Calculated properties

DFT (PBEsol) gives Cd3 Pd1 in I4/mmm, No. 139 a resistivity times mean free path, ρλ (in the basal plane) of 9.172 10⁻¹⁶ Ω m² and a resistivity times mean free path, ρλ (along c) of 12.97 10⁻¹⁶ Ω m².

SevenNet-l3i5 (machine-learned potential) gives Ge1 Hf1 O8 Pb2 in Cmm2, No. 35 (remark: without LO-TO splitting) a top optical phonon of 702 cm⁻¹.

r2SCAN+rVV10 predicts that Mo1 S8 Ti1 W2 in Pmm2, No. 25 (remark: without LO-TO splitting) has a top optical phonon of 446 cm⁻¹.

HISS predicts that As1 Li1 Sr1 in P6_3/mmc, No. 194 has a calculated smallest direct gap of 2.249 eV, a hole mass (harmonic mean over directions) of 0.280 m_e, a shear modulus (Hill average) of 37.21 GPa, a Young's modulus (Hill average) of 87.04 GPa, an elastic constant C11 of 103.1 GPa and an elastic constant C12 of 18.68 GPa.

optB88-vdW gives As1 Ga1 S1 Se3 in P1, No. 1 a lowest optical phonon at the zone centre (negative if imaginary) of 37.78 cm⁻¹.

DFT (PBEsol) gives Ga2 P1 Sb1 in R3m, No. 160 (on the lattice of In2PSb) (remark: without LO-TO splitting) a top optical phonon of 276 cm⁻¹.

GFN1-xTB (tight binding) predicts that 3R-niobium diselenide (remark: doubtful: it relaxed to a cell whose proportions differ from the given one's by over 8%) has a volume of 17.7 Å³ per atom. Experimentally, it has a volume of 21.62 Å³/atom (diffraction).

DFT-LDA predicts that Ge1 Se6 Sn2 in R-3, No. 148 has a lowest optical phonon at the zone centre (negative if imaginary) of 59.48 cm⁻¹.

DFT (PBEsol) predicts that Al3 Cu1 P2 Se2 in P-4m2, No. 115 has an energy of formation of -0.58 eV per atom.

DFT (PBEsol) gives P1 Sb1 Sn1 Zn1 in Cc, No. 9 an energy of formation of -0.08 eV per atom.

WC predicts that Hf6 Ni1 Sb2 in P-62m, No. 189 has a density of states within about 0.2 eV of the Fermi level of 0.617 states/eV per atom.

DFT-LDA gives Hg3 Se1 Te3 Zn1 in R3m, No. 160 (remark: doubtful: it includes the strain energy of another functional's geometry) an energy of formation of -0.12 eV per atom.

DFT (PBEsol) gives Al3 Co4 Ti1 in I4/mmm, No. 139 a net moment of 0.11 μB per atom.

DFT (PBEsol) gives N2 Zr3 in R-3m, No. 166 (at 4.5 GPa) (remark: without LO-TO splitting) a top optical phonon of 511 cm⁻¹.

DFT (PBEsol) gives ScIn2N3 in P-3m1 (-0.75% biaxial strain in the (0001) plane) a volume of 11.9 Å³ per atom.

DFT (r2SCAN) predicts that Al1 La1 Mg1 Y1 in F-43m, No. 216 has a density of states within about 0.2 eV of the Fermi level of 0.599 states/eV per atom, a mean Fermi velocity of 3.223 10⁵ m/s, a Drude plasma energy (mean over directions) of 2.504 eV and a resistivity times mean free path, ρλ (mean over directions) of 26.03 10⁻¹⁶ Ω m².

hybrid DFT (HSE06) predicts that Cu1 Ga1 O6 W2 in R3, No. 146 has a density of states within about 0.2 eV of the Fermi level of 0.377 states/eV per atom.

DFT (r2SCAN) predicts that vanadium carbide in Cmcm, No. 63 (on the lattice of VB) has a density of states within about 0.2 eV of the Fermi level of 0.774 states/eV per atom, a mean Fermi velocity of 3.757 10⁵ m/s, a Drude plasma energy (mean over directions) of 6.451 eV and a resistivity times mean free path, ρλ (mean over directions) of 5.475 10⁻¹⁶ Ω m².

HSE06+D3(BJ) predicts that S2 Se2 Te1 Ti1 in P-1, No. 2 (+2.4% biaxial strain in the (100) plane) has a calculated smallest direct gap of 0.491 eV, an energy relative to the unstrained cell of 7.669 meV/atom and a mean in-plane stress, positive in tension of 2.157 GPa.

DFT (r2SCAN) predicts that Ag1 Co2 Sc1 in P4/mmm, No. 123 has a lowest optical phonon at the zone centre (negative if imaginary) of 137.6 cm⁻¹.

MACE-MPA-0 (machine-learned potential) predicts that Ta5 Ti1 in C2/m, No. 12 (remark: without LO-TO splitting) has a top optical phonon of 171 cm⁻¹.

MACE-MPA-0 (machine-learned potential) predicts that beryllium selenate in I-4, No. 82 has a volume of 13.6 Å³ per atom.

DFT (PBEsol) predicts that As1 In4 P1 Sb2 in I-4, No. 82 (+1% uniaxial strain along [001]) has a lowest optical phonon at the zone centre (negative if imaginary) of 43.63 cm⁻¹.

r2SCAN+rVV10 predicts that Te1 Ti2 in P6_3/mmc, No. 194 has a volume of 20.0 Å³ per atom.